Simulation summary

With r2SCAN, we obtain for As1 In2 P1 in P-4m2, no. 115 a total magnetic moment per atom of 0.00 μ_B/atom.

With r2SCAN, we obtain for Al32C in Pm-3m (no spin) a ρ_calc of 2.82 g/cc, a cohesive energy of 3.67 eV per atom and a total DOS at the Fermi energy of 0.377 per eV per atom.

Calculations on the (001) Ir1 Ti1 Zr1 surface in Pnma, no. 62 with r2SCAN yield an E_surf of 2.06 J m⁻².

Calculations on Tb3Ni2B2N3 in I4/mmm with r2SCAN yield a ρ_calc of 8.99 g/cc, a ΔE vs. competing phases of -5 meV per atom and a total DOS at the Fermi energy of 0.27 per eV per atom.

Calculations on As2 Au3 Rb3 in R-3m, no. 166 with r2SCAN yield a ρ_calc of 6.81 g/cc, a ΔE vs. competing phases of -71 meV per atom and a cohesive energy of 2.86 eV per atom.

Calculations on the (10-4) Cu2 O7 Sr4 surface in P2_1/c, no. 14 with r2SCAN yield an E_surf of 0.90 J m⁻².

Calculations on La3 O1 Sb1 in Pm-3m, no. 221 with HSE06 yield a computed band gap of 0.00 eV.

Calculations on Lu7 O32 V1 Y8 in Cm, no. 8 with r2SCAN yield a bulk elastic modulus of 167 GPa.

With an estimate of Ce³⁺'s light (PBEsol ΔSCF and a learned potential's force constants), we obtain for tristrontium aluminate in I4/mmm, no. 139 an estimated Ce³⁺ Stokes shift of 0.22 eV and an est. emission FWHM per band (Ce³⁺ doublet, 300 K) of 209 meV.

With r2SCAN, we obtain for the (001) Al1 Cu3 surface in P4/nmm, no. 129 a workfunction of 3.99 eV.

Calculations on the (20-21) Al1 N2 Zr3 surface in P6_3/mmc, no. 194 with r2SCAN+rVV10 (remark: perhaps lowered by a distortion) yield an E_surf of 2.00 J m⁻².

Calculations on the (010) surface of Ga15Mo8AsO48 in Fmm2 with r2SCAN yield an E_surf of 0.74 J m⁻².

Calculations on Mo1 Se8 W3 in P-6m2, no. 187 (start: r²SCAN, carriers: holes) with G0W0 from r2SCAN, with spin-orbit coupling where it matters, at 300 K yield a valence-band density of states mass from G₀W₀ of 1.04 m0.

With RPBE, we obtain for the (01-12) Dy2 S1 Se1 surface in R3m, no. 160 a RPBE molecular adsorption energy of N2 of -1.27 eV.

With r2SCAN, we obtain for the (21-1) surface of Co2P in P-6 an E_surf of 1.73 J m⁻².

Calculations on Bi12 Ca1 Ru4 in Im-3, no. 204 with r2SCAN (remark: the magnetic order is undecided) yield a maximum local moment m_max of 0.07 Bohr magnetons, a magnetic polarization J of 0.01 T, a modulus of the electron spin polarization P(EF) of 11 % and an energetic preference for ferromagnetism over the lowest-lying alternative ordering of 1 meV per magnetic atom.

With r2SCAN, we obtain for H in an interstitial position in P2 Ru2 Sr1 in I4/mmm, no. 139 (remark: in a cell of 10 atoms) a binding energy Eb of one inserted H atom of -0.47 eV and a volume change on inserting one H atom of 4.1 Å³.

With r2SCAN, we obtain for a dilute W solute in Hf4N5 in I4/m a Hf-site substitutional solution enthalpy of W of 0.92 eV, an enthalpy of solution of W substituting for Hf at the solubility limit of 0.92 eV and a misfit volume of substitutional tungsten on the hafnium sublattice of -3.3 Å³.

With derived from HSE06, and from the study of self-trapping (r2SCAN, with the carrier's self-interaction removed), with any spin-orbit correction, we obtain for SrPrInO4 in P212121 (remark: 4f levels left out) a computed conduction band minimum relative to the small hole polaron level, with any spin-orbit correction to Eg of 2.82 eV.

With G0W0 with spin-orbit coupling, we obtain for bismuth orthoniobate in I4_1/a, no. 88 a computed band gap of 4.00 eV. As measured, BiNbO4 (phase not stated) has a band gap of 2.6 eV.

With r2SCAN, we obtain for α-titanium aluminium carbide 312 an elongation of the equilibrium morphology of 1.06, an equilibrium morphology flatness of 1, a fraction of the Wulff shape covered by the predominant {hkl} family of 41 %, a Wulff-averaged surface energy of 2.256 J m⁻², an E_form (5 nm NP) of -0.648 eV per atom and a sphericity (Wulff construction) of 0.91.

Calculations on C1 La2 in R-3m, no. 166 with r2SCAN yield a surface energy of the most stable facet and termination in the C-rich limit of 0.48 J m⁻² and a C-rich-limit work function ϕ of the energetically favoured termination of the easiest-to-form face of 3.41 eV.

With HSE06, we obtain for Ba4 Ga1 O8 Sb1 in Cmmm, no. 65 a computed Eg (direct) of 4.34 eV and a computed band gap with SOC of 4.34 eV.

With r2SCAN, we obtain for the (211) full-Heusler Fe2VSi surface a workfunction of 4.12 eV.